Computed values

Formula & Space group & System & experiment & Functional & Remark & Result \\
\hline
AuInO₄Ra₂ & P4/mmm, no. 123 & (110) in-plane biaxial strain of +1.5%, no out-of-plane cell relaxation & - & mTASK & - & calculated band gap 2.26 eV \\
In₃N₇Sc₄ & R3m, no. 160 & -3% [0001] uniaxial strain & - & BEEF-vdW & - & average volume per atom 12.0 A^3/atom \\
Au₂YZn₃ & P6/mmm, no. 191 & - & - & HSE06 hybrid DFT & - & DOS near E_F (about ±0.2 eV) 0.299 states/eV per atom \\
Pd₃Rh & Pm-3m, no. 221 & constrained to the Pd₃Ag lattice & - & LDA+SOC & - & DOS near E_F (about ±0.2 eV) 2.006 states/eV per atom \\
t-LaNbO₄ & - & +1.6% equibiaxial strain in (001) & unstrained LaNbO4 (monoclinic fergusonite, C2/c): band gap = 4.35 eV (powder, UV-vis diffuse reflectance) & HSE06 hybrid DFT & - & calculated min. direct gap 5.856 eV; E(ε) − E(0) 5.372 meV/atom; mean in-plane normal stress in the tension-positive convention 3.705 GPa \\
ordered Hf₀.₅Ti₀.₅Mo₃ & Cmmm, no. 65 & - & - & DFT (PBEsol) & - & room-temperature resistivity 7.7 uOhm cm \\
PScSeZr & R3m, no. 160 & - & - & PET-MAD-S 1.6 (machine-learned potential) & - & average volume per atom 19.8 A^3/atom \\
CdMgO₃Zn & P-3m1, no. 164 & - & - & r2SCAN meta-GGA & - & average volume per atom 10.7 A^3/atom \\
Cs3SeO4H & P-43m & - & - & AM05 & - & bulk modulus B 17 GPa \\
GaIrMgTi & F-43m, no. 216 & - & - & DFT (PBEsol) & - & min. optical phonon freq. at Γ (imag. as negative) 156.3 cm^-1; birefringence Δn (n_e − n_o) 0.000 \\
BeS & P-3m1, no. 164 & -2% equibiaxial strain in (0001) & - & DD-PBE0 & - & calculated min. direct gap 6.575 eV \\
Ca₆Se₈Zr & Fm-3m, no. 225 & at 2 gigapascals & - & PBEsol0 & - & calculated min. direct gap 3.037 eV \\
SrCaCl4 & P4/nmm & 2 + 2 superlattice & - & DFT (PBEsol) & doubtful & conduction-band effective mass 0.83 m₀ \\
EuMn₂Sb₂ & P-3m1, no. 164 & - & - & DFT (PBEsol) & not the ground state & DOS near E_F (about ±0.2 eV) 1.483 states/eV per atom; spin polarization P close to the Fermi level -4.67 %; largest local spin magnetic moment μ_spin 6.733 μ_B \\
ordered Sn₀.₂Ge₀.₈ & R3m, no. 160 & - & - & r2SCAN meta-GGA & - & average volume per atom 25.2 A^3/atom \\
InS & R-3m & - & - & PBEsol+D3(BJ) & doubtful: it includes the strain energy of another functional's geometry & total energy with respect to the Pnnm structure 40.57 meV/atom \\
AgInGa4TeS3Se4 & Cm & - & - & mTASK & - & directional harmonic mean hole mass ⟨1/m_h*⟩⁻¹ 0.956 m₀ \\
Ag₂HfTe₄Zn & I-42m, no. 121 & - & - & DFT (PBEsol) & - & formation energy per atom -0.25 eV atom⁻¹ \\
Mo₂Ti & Cmmm, no. 65 & constrained to the TiNb₂ lattice & - & BEEF-vdW & - & calculated band gap 0.00 eV \\
CsInTe₂ & I-4m2, no. 119 & - & - & r2SCAN meta-GGA & - & min. optical phonon freq. at Γ (imag. as negative) 46.91 cm^-1; mean phonon thermal conductivity κ_ph at a temperature of 300 K 1.377 W/m-K; lattice thermal conductivity perpendicular to the c axis at 300 K 1.662 W/m-K; c-axis κ_lat at 300 K 0.808 W/m-K; average κ_L at 300 K (isotopically pure) 1.389 W/m-K \\
beta-Ge₂Mo & I4/mmm, no. 139 & - & - & PET-MAD-S 1.6 (machine-learned potential) & - & min. optical phonon freq. at Γ (imag. as negative) 182.1 cm^-1 \\
AlSnSr & P-6m2, no. 187 & - & - & PET-OMat-S (machine-learned potential) & - & min. optical phonon freq. at Γ (imag. as negative) -52.86 cm^-1 \\
half-Heusler CuMgSb & F-43m, no. 216 & - & - & RPA@r2SCAN & - & formation energy per atom -0.37 eV atom⁻¹ \\
RuTi & P4/mmm, no. 123 & - & - & r2SCAN meta-GGA & - & DOS near E_F (about ±0.4 eV) 0.250 states/eV per atom; ħω_p (directional average) 4.698 eV; in-plane Drude plasma frequency 4.705 eV; ħω_p,c 4.684 eV; (ρλ)_avg over directions 16.60 10⁻¹⁶ Ω m²; ρλ perpendicular to the c-axis 16.54 10⁻¹⁶ Ω m² \\